DFT results

Task: estimate the DFT-PBE result for sodium ferrite (NaFeO₂) in #33.
Answer: spin magnetic moment of Fe 3.23 μB
When NaFeO2 (Pna21) is measured, the ordered moment is 4.2 μB (β, for Fe, 290 K).

Q: What does PET-OMATPES (a learned potential that was trained on r²SCAN), at its own relaxed structure and not DFT's give for L12 LuPt3 in Pm-3m?
A: The cell volume per atom is 16.6 Å^3/atom.
When it is measured, the volume is 16.33 Å³/atom (diffraction).